DFT results

According to r2SCAN meta-GGA, tantalum niobium nitride (TaNbN₂) (Amm2) (+0.5% uniaxial strain along [100]) has a DOS near EF (about ±0.4 eV) of 0.157 states/eV per atom, an E_strain of 0.467 meV/atom and a uniaxial stress (tension positive) of 3.087 GPa. According to rev-vdW-DF2, antifluorite Rb₂Te (Fm3̄m) has a computed band gap Eg of 1.7 eV. As measured, Rb2Te (phase not stated) has a band gap of 3.3 eV. According to DFT (PBEsol), lutetium titanium oxide (Lu₄Ti₃O₁₂) (R3̄) (remark: doubtful: it includes the strain energy of another functional's geometry) has a ΔEf of -3.5 eV atom⁻¹. At the DFT (PBEsol) level, tantalum niobium selenide (Ta₃NbSe₁₀) (Pm) shows a ΔEf of -0.4 eV atom⁻¹. According to r2SCAN meta-GGA, In (P6₃/mmc) (remark: doubtful) has a DOS near EF (about ±0.2 eV) of 0.441 states/eV per atom and a mean Fermi speed of 10.91 10⁵ m/s. According to WC, AlV intermetallic (P4/mmm) has a DOS near EF (about ±0.2 eV) of 0.734 states/eV per atom and a mean Fermi speed of 3.581 10⁵ m/s. According to DFT (PBEsol), a sheet of WNbS4 has a DOS near EF (about ±0.2 eV) of 0.454 states/eV per atom. According to DFT-LDA, CdSnO2 (P4/nmm) has a volume of 15 Å³ per atom. According to DFT (PBEsol), lanthanum nickel gallium silicide (LaNi₂GaSi) (I4mm) has a volume of 17 Å³ per atom. At the DFT (PBE) level, rutile MoO₂ (+1.2% uniaxial strain along [001]) shows a cell parameter a of 4.648 Å, a unit-cell edge length c of 3.235 Å, a crystallographic density Dx of 6.080 g/cc, an avg. NN distance rNN of 2.010 Å, a shortest Mo–neighbor distance in the first coordination shell of 2.010 Å and a largest Mo–ligand distance in the first coordination shell of 2.061 Å. In the lab, unstrained MoO2 (P21/c) shows a density of 6470 kg/m³ (298 K). In the lab, unstrained MoO2 (P42/mnm) shows a = 4.847, c = 2.814 Å (diffraction). At the r²SCAN+rVV10 level, AlB₂N₃ (Cm) shows a computed band gap Eg of 3.7 eV. According to r2SCAN meta-GGA, niobium phosphide (NbP) (P6̄m2) has a DOS near EF (about ±0.2 eV) of 0.218 states/eV per atom and a mean Fermi speed of 3.481 10⁵ m/s.